Calculated properties

- ε-Cu$_3$Sn in Pmmn: r²SCAN mean linear thermal expansion at 300 K 19.2 ppm/K, fully quasi harmonic thermal expansion at 300 K 22.0 ppm/K, mean Gruneisen parameter at 300 K 2.42, thermal pressure at 300 K 6.9 MPa/K, zero point swelling 0.54 % of volume, volume at 300 K 14.29 Å³/atom; vs experiment: linear thermal expansion coefficient 19 10⁻⁶/K (polycrystal, 293 K, push-rod dilatometry from -50 to 200 C), volume 14.05 Å³/atom (diffraction)